We ran r2SCAN+U on Ba2Fe5O10 [P1] and found that its max. atomic moment is 3.94 μB, its μ_0M_s is 0.19 T and its energy gain of the FM state over the most stable alternative spin configuration is -231 meV per magnetic atom.
When Br5IMoY [F222] is calculated with r2SCAN (remark: the magnetic order is undecided), the max. atomic moment is 2.22 μB, the μ_0M_s is 0.10 T and the energy gain of the FM state over the most stable alternative spin configuration is 0.0 meV per magnetic atom.
When LiMgSn2Yb2 [P-6m2] is calculated with r2SCAN, the max. atomic moment is 0.27 μB, the μ_0M_s is 0.00 T, the magnitude of the spin polarisation P at the Fermi energy is 0.0 % and the energy gain of the FM state over the most stable alternative spin configuration is -1 meV per magnetic atom.
When Ba2CrRuO6 [R-3m] is calculated with r2SCAN+U, the max. atomic moment is 2.27 μB, the μ_0M_s is 0.00 T and the energy gain of the FM state over the most stable alternative spin configuration is -272 meV per magnetic atom.
When LiNiVO4 [Imma] is calculated with PBE+U, the max. atomic moment is 1.71 μB, the μ_0M_s is 0.00 T and the energy gain of the FM state over the most stable alternative spin configuration is -2 meV per magnetic atom.
We ran r2SCAN on BeGe2Ti2 [P4/mbm] and found that its max. atomic moment is 0.33 μB, its μ_0M_s is 0.00 T, its magnitude of the spin polarisation P at the Fermi energy is 0.0 % and its energy gain of the FM state over the most stable alternative spin configuration is -5 meV per magnetic atom.
When CuCoF6 [R-3] is calculated with r2SCAN, the max. atomic moment is 1.11 μB, the μ_0M_s is 0.28 T and the energy gain of the FM state over the most stable alternative spin configuration is 72 meV per magnetic atom.
We ran r2SCAN+U on F4FeRb [Pbcm] and found that its max. atomic moment is 4.01 μB, its μ_0M_s is 0.00 T and its energy gain of the FM state over the most stable alternative spin configuration is -76 meV per magnetic atom.
We ran r2SCAN+rVV10 on ScZrCl6 [Pmma] (remark: the magnetic order is undecided) and found that its max. atomic moment is 0.07 μB, its μ_0M_s is 0.01 T, its magnitude of the spin polarisation P at the Fermi energy is 48 % and its energy gain of the FM state over the most stable alternative spin configuration is 4 meV per magnetic atom.
We ran r2SCAN on MnCuGa4 [P42/mmc] and found that its max. atomic moment is 2.51 μB, its μ_0M_s is 0.00 T, its magnitude of the spin polarisation P at the Fermi energy is 0.0 % and its energy gain of the FM state over the most stable alternative spin configuration is -86 meV per magnetic atom.
When LuMn2Ge2 [I4/mmm] is calculated with r2SCAN, the max. atomic moment is 3.37 μB, the μ_0M_s is 0.00 T, the magnitude of the spin polarisation P at the Fermi energy is 0.0 % and the energy gain of the FM state over the most stable alternative spin configuration is -35 meV per magnetic atom. Experiment gives it an ordered moment of 2.32 μB (polycrystal, for Mn, 2 K, neutron powder diffraction).
We ran r2SCAN on Gd3HgN [Pm-3m] and found that its max. atomic moment is 7.02 μB, its μ_0M_s is 0.00 T, its magnitude of the spin polarisation P at the Fermi energy is 0.0 % and its energy gain of the FM state over the most stable alternative spin configuration is -3 meV per magnetic atom.